Formula & Symmetry & Case & Theory & Remark & Result & experimental value \\
\hline
MnCr2S4 & I4_1/amd & - & PBE & - & computed maximum bandgap in the neighbourhood of the Fermi energy 0.360 eV; computed energy of the lowest unoccupied state relative to the highest occupied state 0.360 eV & - \\
GeSiO4 & Pc & - & HSE06@PBE & - & computed maximum bandgap in the neighbourhood of the Fermi energy 6.635 eV; computed energy of the lowest unoccupied state relative to the highest occupied state 6.635 eV & - \\
MgCdZnO3 & Cmc2_1 & oxygen-site nitrogen (next to 1 Cd, 1 Mg and 2 Zn), 16.7% N substitution & r2SCAN & - & computed maximum bandgap in the neighbourhood of the Fermi energy 0.410 eV; computed energy of the lowest unoccupied state relative to the highest occupied state 0.000 eV & - \\
LaYNb2O8 & C2 & neutral O interstitial, 24-atom cell & HSE06@PBE & - & computed maximum bandgap in the neighbourhood of the Fermi energy 5.229 eV; computed energy of the lowest unoccupied state relative to the highest occupied state 5.229 eV & - \\
SiCO4 & P1 & - & LDA & - & computed maximum bandgap in the neighbourhood of the Fermi energy 6.216 eV; computed energy of the lowest unoccupied state relative to the highest occupied state 6.216 eV & - \\
SiGe & Imm2 & at a (110) biaxial strain of -1.2% & HSE06@PBE & - & computed maximum bandgap in the neighbourhood of the Fermi energy 0.980 eV; computed energy of the lowest unoccupied state relative to the highest occupied state 0.980 eV & Si0.5Ge0.5 (alloy, amorphous): optical gap 1.45 eV (film, hydrogenated a-Si,Ge:H, about 50 at.% Ge, glow discharge, Tauc plot) \\
HfZrS4 & P-3m1 & sulfur-site selenium (next to 3 Hf), on 1 of 16 sublattice sites & AM05 & - & computed maximum bandgap in the neighbourhood of the Fermi energy 0.805 eV; computed energy of the lowest unoccupied state relative to the highest occupied state 0.805 eV & - \\
Cu2ZnSnSe4 & I-42m & - & SCAN & - & computed maximum bandgap in the neighbourhood of the Fermi energy 0.529 eV; computed energy of the lowest unoccupied state relative to the highest occupied state 0.000 eV & Cu2ZnSnSe4 (kesterite, I-4): band gap 1.0 eV (approximate value) \\
W4S3Te5 & Cm & tellurium-site antimony (site 2 of 5), 10% Sb substitution & rev-vdW-DF2 & doubtful & computed maximum bandgap in the neighbourhood of the Fermi energy 0.475 eV & - \\
Ga4TeSe2S & P3m1 & selenium-site phosphorus (site 1 of 2), on 1 of 8 sublattice sites & r2SCAN+D3(BJ) & doubtful & computed maximum bandgap in the neighbourhood of the Fermi energy 0.795 eV & - \\
MgZnGe2O6 & R3 & Ag substituting for Zn, 1 in 4 & PBE0+D3(BJ) & - & computed maximum bandgap in the neighbourhood of the Fermi energy 2.985 eV; computed energy of the lowest unoccupied state relative to the highest occupied state 0.000 eV; net spin magnetization integrated over the cell 1 Bohr magnetons; maximum local spin moment 0.449 Bohr magnetons & - \\
Pb2HfZrO6 & R3m & neutral oxygen-site vacancy (3-fold site), 30-site supercell & PBE & - & computed maximum bandgap in the neighbourhood of the Fermi energy 1.605 eV; computed energy of the lowest unoccupied state relative to the highest occupied state 0.721 eV & - \\
TiSi3O8 & P2/m & titanium-site ytterbium, on 1 of 4 sublattice sites & PBEsol & - & computed maximum bandgap in the neighbourhood of the Fermi energy 1.659 eV; computed energy of the lowest unoccupied state relative to the highest occupied state 0.000 eV & - \\
ZnCr2O4 & I4_1/amd & oxygen-site nitrogen, on 1 of 16 sublattice sites & r2SCAN & - & computed maximum bandgap in the neighbourhood of the Fermi energy 1.569 eV; computed energy of the lowest unoccupied state relative to the highest occupied state 0.472 eV & - \\
GeSi3 & P3m1 & silicon-site aluminum (next to 1 Ge and 3 Si), on 1 of 27 sublattice sites & PBE & - & computed maximum bandgap in the neighbourhood of the Fermi energy 0.331 eV; computed energy of the lowest unoccupied state relative to the highest occupied state 0.000 eV & - \\
kesterite-type Cu2ZnSiSe4 & - & neutral copper on the silicon site, 32-site supercell & PBEsol & - & computed maximum bandgap in the neighbourhood of the Fermi energy 0.464 eV; computed energy of the lowest unoccupied state relative to the highest occupied state 0.000 eV & undoped Cu2ZnSiSe4 (orthorhombic, wurtzite-derived, Pmn21): band gap 2.2 eV \\
In2AlPAs2 & P3m1 & neutral arsenic-site vacancy (next to 1 Al and 3 In), 24-site supercell & HSE06 & - & computed maximum bandgap in the neighbourhood of the Fermi energy 0.511 eV; computed energy of the lowest unoccupied state relative to the highest occupied state 0.000 eV & - \\
LiCrS2 & C2/m & Pb substituting for Cr, 1 in 8 & r2SCANh & doubtful: the moment doesn't fit the electron count, so bands are partly filled on this k-mesh & computed maximum bandgap in the neighbourhood of the Fermi energy 0.352 eV; computed energy of the lowest unoccupied state relative to the highest occupied state 0.000 eV; net spin magnetization integrated over the cell 3 Bohr magnetons; maximum local spin moment 2.967 Bohr magnetons & - \\
bct C & I4/mmm & neutral C interstitial, 32-atom cell & SCC-DFTB (tight binding) & - & computed maximum bandgap in the neighbourhood of the Fermi energy 4.074 eV; computed energy of the lowest unoccupied state relative to the highest occupied state 1.189 eV & undoped C (diamond, Fd-3m): band gap 5.48 eV (0 K) \\
chalcopyrite BeSnAs2 & - & tin-site silicon, on 1 of 8 sublattice sites & HSEsol & - & computed maximum bandgap in the neighbourhood of the Fermi energy 1.339 eV; computed energy of the lowest unoccupied state relative to the highest occupied state 1.339 eV & - \\
chalcopyrite ZnGeP2 & I-42d & neutral P vacancy, 32-atom cell & HSE06 & doubtful: the moment doesn't fit the electron count, so bands are partly filled on this k-mesh & computed maximum bandgap in the neighbourhood of the Fermi energy 0.905 eV; computed energy of the lowest unoccupied state relative to the highest occupied state 0.000 eV; net spin magnetization integrated over the cell 0.764 Bohr magnetons; maximum local spin moment 0.116 Bohr magnetons & undoped ZnGeP2 (I-42d): band gap 2.2 eV \\
Li2TaNbO6 & R3 & neutral Li-on-Nb antisite, 40-atom cell & PBEsol & - & computed maximum bandgap in the neighbourhood of the Fermi energy 2.784 eV; computed energy of the lowest unoccupied state relative to the highest occupied state 0.000 eV & - \\
MgZn2O3 & Cm & oxygen-site bromine (site 3 of 6), on 1 of 18 sublattice sites & RPBE & - & computed maximum bandgap in the neighbourhood of the Fermi energy 1.445 eV; computed energy of the lowest unoccupied state relative to the highest occupied state 0.000 eV & MgZn2O3 (alloy, P63mc): band gap 3.99 eV (film, optical transmission) \\
Ge5Si7 & R3 & - & PBEsol & - & computed maximum bandgap in the neighbourhood of the Fermi energy 0.307 eV; computed energy of the lowest unoccupied state relative to the highest occupied state 0.307 eV & - \\
ScInN2 & Pmm2 & C substituting for N (site 5 of 6), 8.33% C & r2SCAN & doubtful: the moment doesn't fit the electron count, so bands are partly filled on this k-mesh & computed maximum bandgap in the neighbourhood of the Fermi energy 0.971 eV; computed energy of the lowest unoccupied state relative to the highest occupied state 0.000 eV & - \\
HfZr2Se6 & - & sheet & HSE06 & - & computed maximum bandgap in the neighbourhood of the Fermi energy 1.085 eV; computed energy of the lowest unoccupied state relative to the highest occupied state 1.085 eV & - \\
GeSi5N8 & Pm & neutral interstitial silicon, 28-site supercell & GLLB-SC & doubtful & computed maximum bandgap in the neighbourhood of the Fermi energy 1.961 eV & - \\
SnSi2Ge3 & I-4m2 & at a (001) biaxial strain of +1% & r2SCAN & - & computed maximum bandgap in the neighbourhood of the Fermi energy 0.394 eV; computed energy of the lowest unoccupied state relative to the highest occupied state 0.394 eV & - \\
GaAlN2 & P3m1 & neutral aluminum-site vacancy, 36-site supercell & PBEsol & doubtful: the moment doesn't fit the electron count, so bands are partly filled on this k-mesh & computed maximum bandgap in the neighbourhood of the Fermi energy 2.387 eV; computed energy of the lowest unoccupied state relative to the highest occupied state 0.000 eV & - \\
MgS & P6_3mc & - & HSE06@PBE & - & computed maximum bandgap in the neighbourhood of the Fermi energy 4.499 eV; computed energy of the lowest unoccupied state relative to the highest occupied state 4.499 eV & - \\
Zn6SeS2Te3 & P31m & zinc-site lithium (next to 2 S, 1 Se and 1 Te), on 1 of 18 sublattice sites & r2SCAN & - & computed maximum bandgap in the neighbourhood of the Fermi energy 1.154 eV; computed energy of the lowest unoccupied state relative to the highest occupied state 0.000 eV & - \\
Sc2AlN3 & I4/mmm & neutral aluminum on the scandium site, 30-site supercell & HSE06 & - & computed maximum bandgap in the neighbourhood of the Fermi energy 1.568 eV; computed energy of the lowest unoccupied state relative to the highest occupied state 1.568 eV & - \\